First-principles data

ordered In₀.₄Al₀.₆P₀.₂As₀.₈ (space group I4̄m2), applied [001]–[100] shear of +3.6% by DFT (r2SCAN) (remark: without LO-TO splitting) => highest Γ-point phonon frequency 413 1/cm
purple plague (AuAl2) (space group Fm-3m) by hybrid DFT (HSE06) => lowest zone-center optical phonon frequency (negative if imaginary) 227.8 1/cm
anduoite (As₂Ru), uniaxially strained by +2% along [001] by PBEsol+DMFT => largest persistent d-electron local moment in the paramagnet 0.069 Bohr magnetons, maximum instantaneous local moment of a d shell 1.427 Bohr magnetons
HfO₃Sr (space group Cmcm), (001)-plane biaxial strain: +2%, cell clamped out of plane by DFT (PBEsol) => calculated bandgap 4.0 eV; vs observed: unstrained HfO3Sr (cubic perovskite, Pm-3m): band gap = 6.1 eV
BIn₃N₄ (space group P4̄3m) by hybrid DFT (HSE06) => calculated direct band gap 1.398 eV, Hill shear modulus 88.79 GPa, E_Hill 229.2 GPa, elastic stiffness constant C11 264.4 GPa, elastic stiffness constant C12 141.9 GPa, elastic stiffness constant C44 113.9 GPa
L12 Ni₃Ti by DFT (r2SCAN) => cell volume per atom 11 Å^3/atom; vs observed: Ni3Ti (P63/mmc): volume = 11.67 Å³/atom (diffraction)
AlAuTe₄Zn₂ (space group I4̄2m) by hybrid DFT (HSE06) => lowest zone-center optical phonon frequency (negative if imaginary) 36.68 1/cm
HfMoB4 (space group Immm) by optB86b-vdW => electronic density of states near the Fermi level (within about 0.2 eV) 0.268 states/eV per atom
PbO (space group Imm2), +1.6% biaxial strain in the (001) plane by PBEsol on HSE06 bands + spin-orbit coupling => direction-averaged μ_e at room temperature 56.84 cm²/(V s), electron mobility (strain-plane average, 300 K) 61.90 cm²/(V s), μ_n (300 K, normal to strain plane) 46.72 cm²/(V s); vs observed: unstrained PbO (P4/nmm): electron mobility = 100 cm²/(V s) (300 K, Hall mobility, Hall effect)
MgO₅TiZr (space group Cmc2₁), at 2 GPa by DFT (PBEsol) => lowest zone-center optical phonon frequency (negative if imaginary) 95.67 1/cm, orientationally averaged electronic relative permittivity ε_r,∞ 4.505, mean long-wavelength refractive index 2.123
Mg₄OTe₇ (space group R3) by rMS-RPBEl => ΔE_f -0.7 eV/atom
LaO₈ScV₂ (space group I4̄m2) by DFT (PBEsol) => cell volume per atom 13 Å^3/atom
RhTa₅ (space group C2/m) by PET-OMat-S (machine-learned potential) => compression modulus 207 GPa
BeCd₂Te₄Zn (space group R3m), (0001)-plane biaxial strain: +3%, cell clamped out of plane by hybrid DFT (HSE06) => lowest zone-center optical phonon frequency (negative if imaginary) 29.48 1/cm
B₃V₂ (space group Cmcm) by PET-OMat-S (machine-learned potential) => cell volume per atom 8 Å^3/atom; vs observed: volume = 8.41 Å³/atom (diffraction)
ordered MgS₀.₅Se₀.₂₅Te₀.₂₅ (space group I4̄2m) by DFT (LDA) => cell volume per atom 26 Å^3/atom
CNNaO (space group R3m) by hybrid DFT (HSE06) => calculated direct band gap 6.114 eV
RuCuIn (space group P4/nmm) by DFT (r2SCAN) => volumetric mass density 10.26 g/cc, average nearest-neighbour interatomic distance 2.608 Å, unit cell dimension a 2.950 Å, cell parameter along the c axis 10.39 Å, mean distance between the indium site and the 14 closest atoms 2.924 Å
MgAlIn2 (space group I-4m2) by LAK => cell volume per atom 23 Å^3/atom
AlCoSi (space group P2₁/m) by hybrid DFT (HSE06) => Debye temperature (elastic) 602.5 K
HfPdZr₂ (space group P4/mmm) by hybrid DFT (HSE06) => ΔE_f -0.4 eV/atom
S₈TiV₂W (space group Pmm2) by rVV10 => compression modulus 52 GPa
AuCdLaSb₂ (space group P3m1), lattice fixed to that of LaAuZnSb₂ by DFT (r2SCAN) => average nearest-neighbour interatomic distance 2.821 Å, mean distance between the cadmium site and the 4 closest atoms 2.803 Å
InS₃Sb (space group Cmc2₁) by r²SCAN+D3(BJ)-ATM => effective mass of electrons 0.37 mₑ